DFT results

compound; space group; case; lab value; theory; remark; result
Ge5C7; Cm, monoclinic; at 6 GPa; -; r2SCAN meta-GGA; -; DOS within ~0.4 eV of E_F 0.123 states/eV per atom
InS; C2/m, monoclinic; -; InS (β, orthorhombic, Pnnm): band gap 2.07 eV (indirect); HSE06@PBE; -; calculated band-gap energy 1.4 eV
ω-Zr; P6/mmm; -; -; rev-vdW-DF2; -; min. optical phonon freq. at Γ (imag. as negative) 59.00 1/cm
2H-AlAgO2; -; +1% biaxial strain in the (0001) plane; -; DFT (PBEsol); -; average electron effective mass 0.50 mₑ
orthorhombic ZnSiN2; Pna2_1, orthorhombic; -; a = 5.246, b = 6.28, c = 5.022 Å (powder XRD, on the paper's own axes); r2SCAN meta-GGA; -; "lattice parameter a 5.237 Å; b-axis length 6.257 Å; c 5.025 Å; theoretical density 4.900 g/cc; mean nearest-neighbour (NN) spacing 1.813 Å; minimum distance from N to its nearest neighbors 1.735 Å"
Bi3Se4; R-3m, rhombohedral; +0.8% uniaxial strain along [1-100]; -; r²SCAN+rVV10; doubtful; E_strained − E_unstrained -0.023 meV atom⁻¹
Si7C; C2/m, monoclinic; +0.75% biaxial strain in the (001) plane; -; r2SCAN meta-GGA; -; "distance from carbon to the furthest atom in its first coordination sphere 2.129 Å; strain along the (001) plane normal -0.331 %"
GeSiO4; Cmmm, orthorhombic; +3% uniaxial strain along [010]; -; PET-MAD-S 1.6 (machine-learned potential); -; volume 9 A^3/atom
BC8 Si; -; +3% biaxial strain in the (001) plane; -; DFT-LDA; -; min. optical phonon freq. at Γ (imag. as negative) 162.1 1/cm
NbMoN2; P-3m1; -; -; PET-OMAD-S (machine-learned potential); without LO-TO splitting; highest Γ-point phonon frequency 585 1/cm
AlPS4; I222, orthorhombic; -; -; DFT-LDA; "doubtful: it relaxed to a cell whose proportions differ from the given one's by over 8%; without LO-TO splitting"; highest Γ-point phonon frequency 582 1/cm
marcasite FeS2; -; -; -; PBE0; -; calculated minimum vertical band gap 3.454 eV